DFT results

vdW-DF-cx predicts that trigonal HgCdSSe (11-20) [P3m1, trigonal] (6.5 Å thick layer) (remark: doubtful: it includes the strain energy of another functional's geometry) has a surface energy of 0.4 J/m^2.
PBE0@PBE gives a 2D sheet of SiGeAsP an electron affinity χ of 3.3 eV.
SevenNet-0 (machine-learned potential) gives orthorhombic NiFeB (0 1 0) [Ima2, orthorhombic] (5.0 Å thick layer) a surface energy of 2.5 J/m^2.
PBE+D3(BJ) gives the point defect Pb<sub>In</sub> in rhombohedral MgGaInO<sub>4</sub> [R3m, rhombohedral] (1 out of 4) (remark: doubtful) a total spin magnetic moment of the cell of 0.125 μ_B and a largest atomic spin magnetic moment of 0.030 μ_B.
PBEsol gives the point defect Mo<sub>Cr</sub> in cubic CrTi<sub>3</sub>N<sub>4</sub> [Pm-3m, cubic] (1 out of 4) a density of states within about 0.4 eV of the Fermi energy of 0.439 states/eV per atom, a spin polarization near E<sub>F</sub> of 9.78 %, a total spin magnetic moment of the cell of 7.717 μ_B and a largest atomic spin magnetic moment of 2.280 μ_B.
LDA predicts that the neutral point defect Pd<sub>i</sub> in orthorhombic palladium disulfide [Pbca, orthorhombic] (supercell size: 24 atoms, chemical potential limit: S-rich) has an E<sub>f</sub> of 2.4 eV.
PBEsol predicts that a thin film exposing the (001) face of yttrium arsenide (around 12 angstroms thick, outermost yttrium swapped out for lutetium) has a workfunction of 4.2 eV.
PET-OMat-S+D3(BJ) (machine-learned potential) gives rhombohedral K<sub>5</sub>Cl<sub>4</sub>Br (11-20) [R-3m, rhombohedral] (9.1 Å thick layer) a surface energy of 0.4 J/m^2.
PBE+D3(BJ) predicts that Al [Fm-3m] has a volume per atom of 16 Å3/atom. Experimentally, it has a volume of 16.41 Å³/atom (diffraction).
r2SCAN predicts that a neutral Sn-on-Ge antisite in Sn2GeSiO8 [P2] (48-atom cell, from the pure elements) has an E<sub>f</sub> of 0.5 eV.
HSE06@PBE gives the (010) surface of Cd2ZnTe3 [Imm2] (6.7 Å film) a calculated bandgap of 2.3 eV.
PBE predicts that rhombohedral Ga<sub>2</sub>NAs [R3m, rhombohedral] has a density of states within about 0.2 eV of the Fermi energy of 0.137 states/eV per atom.